{"compound": "Hf9Mo4Ni", "space_group": "P6_3/mmc", "method": "DFT (PBE)", "net spin moment [μB/atom]": 0.0}
{"compound": "Zn3ScGaO6", "space_group": "R3m", "method": "DFT (PBE)", "V/N [Å3/atom]": 12}
{"compound": "Ti3TlC", "space_group": "Pm-3m", "method": "DFT (PBE)", "V/N [Å3/atom]": 15}
{"compound": "ordered AlSe0.5S0.5", "space_group": "P-6m2", "method": "PET-OMat-S+D3(BJ) (machine-learned potential)", "V/N [Å3/atom]": 23}
{"compound": "MnIrGa2", "space_group": "P4/mmm", "method": "PET-OMat-S (machine-learned potential)", "V/N [Å3/atom]": 14}
{"compound": "ordered SrZr0.5Hf0.5O3", "space_group": "P4/mmm", "method": "SevenNet-l3i5 (machine-learned potential)", "V/N [Å3/atom]": 14}
{"compound": "TiRuPd2Si8", "space_group": "P2/m", "system": "at 4 GPa", "method": "DFT (PBEsol)", "average DOS within approximately ±0.4 eV of the Fermi level [states/eV per atom]": 0.397}
{"compound": "ordered Mg0.6Cd0.4O", "space_group": "I4/mmm", "method": "DFT (PBEsol)", "hole effective mass mh* harmonically averaged over directions [m0]": 0.680}
{"compound": "Ba2Hf2N3F3", "space_group": "P4mm", "method": "DFT (PBE)", "average DOS within approximately ±0.2 eV of the Fermi level [states/eV per atom]": 0.117}
{"compound": "HfWTi2O8", "space_group": "Pmmm", "method": "DFT (PBEsol)", "remark": "doubtful", "average DOS within approximately ±0.4 eV of the Fermi level [states/eV per atom]": 0.437}
{"compound": "MoSeTe", "space_group": "P-6m2", "system": "+2.25% biaxial strain in the (0001) plane", "method": "DFT (PBEsol)", "remark": "doubtful: the gap is so narrow that the bands may be inverted", "CBM effective mass [m0]": 0.64}
{"compound": "Hf2N2O", "space_group": "C2/c", "method": "DFT (PBEsol)", "CBM effective mass [m0]": 0.69}
{"compound": "Hg2ZnCd3SSe5", "space_group": "P3m1", "method": "hybrid DFT (HSE06)", "computed energy band gap [eV]": 0.6}
{"compound": "ordered ZnSn0.5Ge0.5O3", "space_group": "R3", "system": "+2% biaxial strain in the (0001) plane, other dimensions held", "method": "PET-OMAD-S (machine-learned potential)", "elastic strain energy [meV atom⁻¹]": 11.59, "avg. in-plane stress (+ = tension) [GPa]": 8.344}
{"compound": "CoCuAl2", "space_group": "P2/m", "method": "MACE-MPA-0 (machine-learned potential)", "V/N [Å3/atom]": 13}
{"compound": "CuAu-ordered Ga2AsSb", "space_group": "P-4m2", "measured": "GaAs0.5Sb0.5 (alloy, F-43m): band gap = 0.81 eV", "method": "hybrid DFT (HSE06)", "computed energy band gap [eV]": 0.5}
{"compound": "Ge2SiC", "space_group": "P-6m2", "method": "rev-vdW-DF2", "lowest Γ-point phonon frequency excluding acoustic modes (imaginary reported as negative) [cm-1]": -197.0}
{"compound": "CdZrH6", "space_group": "R-3m", "method": "DFT (PBEsol)", "theoretical density [g/cc]": 5.815, "unit-cell parameter a [Å]": 3.353, "average distance from the H site to its first coordination shell [Å]": 2.254}
{"compound": "SiO2", "space_group": "P6222", "system": "at 10 GPa", "measured": "SiO2 (P6222) at ambient pressure: volume = 13.23 Å³/atom (diffraction)", "method": "Vashishta (force field)", "V/N [Å3/atom]": 12}
{"compound": "ordered AlP0.75As0.25", "space_group": "Amm2", "system": "-2.4% biaxial strain in the (001) plane", "method": "PW91", "elastic strain energy [meV atom⁻¹]": 9.985, "avg. in-plane stress (+ = tension) [GPa]": -3.201}
{"compound": "demicheleite-(Cl) (BiSCl)", "space_group": "Pnma", "system": "-4.5% uniaxial strain along [010]", "method": "PBEsol+D3(BJ)", "hole effective mass mh* harmonically averaged over directions [m0]": 0.707}
{"compound": "antimony telluride (Sb2Te3)", "space_group": "R-3m", "method": "DFT (LDA)", "elastic stiffness constant C44 [GPa]": 37.21, "ν_VRH": 0.243}
{"compound": "Mg3Si2GeN6", "space_group": "P31m", "method": "DFT (r2SCAN)", "CBM effective mass [m0]": 0.28}
{"compound": "HfZrVGeO8", "space_group": "I-4", "method": "DFT (PBE)", "net spin moment [μB/atom]": 0.1}